Simulation summary

Compound  Space group  System  Functional  Remark  Result  observed
PdIn  P-3m1  -  DFT (r2SCAN)  -  mass density 9.385 g/cm^3; mean NN distance 2.680 Å; lattice parameter along the a axis 3.262 Å; unit-cell parameter c 8.497 Å; average nearest-neighbor distance at the 6-coordinate Pd site 2.732 Å  -
ordered Sc0.5Al0.5N  R3m  (10-10) in-plane biaxial strain of +1.5%  DFT-PBEsol  doubtful  hole conductivity effective mass (directional harmonic mean) 2.125 m₀  -
SbBN2  P3m1  at 4 gigapascals  DFT-PBEsol  -  density of states within about 0.2 eV of the Fermi energy 0.217 states/eV per atom; average vF 4.961 10⁵ m/s  -
TaWCrC  P-3m1  -  DFT (LDA)  -  cell volume per atom 13 Å³ per atom  -
ordered WGe0.5Si1.5  Cmmm  under uniaxial strain of -3% in the [100] direction  SevenNet-0 (machine-learned potential)  -  lowest zone-center optical phonon frequency (negative if imaginary) 68.26 cm⁻¹  -
Cd3HgSTe3  Pm  -  RPBE  -  lowest zone-center optical phonon frequency (negative if imaginary) 24.18 cm⁻¹  -
ordered Ga0.75Al0.25P  P-4m2  -  DFT-PBE  -  mass density 3.583 g/cm^3; mean NN distance 2.382 Å; lattice parameter along the a axis 3.896 Å; unit-cell parameter c 10.99 Å; average nearest-neighbor distance at the 4-coordinate P site 2.384 Å  -
Al2TaPO8  P2  -  DFT (r2SCAN)  -  formation energy per atom -2.9 eV per atom  -
Hf2CSi  Pmmn  at 6 GPa  optB88-vdW  -  density of states within about 0.2 eV of the Fermi energy 0.220 states/eV per atom  -
GaAlNAs  P3m1  -  DFT (r2SCAN)  -  cell volume per atom 16 Å³ per atom  -
copper dialuminide  I4/mmm  -  PET-OMat-S (machine-learned potential)  -  cell volume per atom 15 Å³ per atom  CuAl2 (I4/mcm): volume = 14.96 Å³/atom (diffraction)
potassium hexafluorotitanate(IV)  P-3m1  -  DFT (r2SCAN)  without LO-TO splitting  top zone-centre optical mode 605 cm⁻¹  highest zone-centre phonon = 614 cm⁻¹ (trigonal, powder, Raman and INS)